{"formula": "AlB2-type CaSi2", "sg": "P6/mmm", "case": "at 2.5 GPa", "xc": "MACE-MPA-0 (machine-learned potential)", "volume per atom [Å³/atom]": 19.6, "experiment": "CaSi2 (P-3m1) at ambient pressure: volume = 22.25 Å³/atom (diffraction)"}
{"formula": "monoclinic Os2S5", "sg": "C2/m", "xc": "MACE-MPA-0 (machine-learned potential)", "remark": "without LO-TO splitting", "top zone-centre optical mode [cm⁻¹]": 459}
{"formula": "monoclinic AgH3IN", "sg": "P21/m", "xc": "hybrid DFT (HSE06)", "computed VBM–CBM gap [eV]": 3.15}
{"formula": "Ba2SnO4", "sg": "Pbam", "xc": "rigid-ion Morse (force field)", "remark": "doubtful: it relaxed to a cell whose proportions differ from the given one's by over 8%", "compression modulus [GPa]": 87}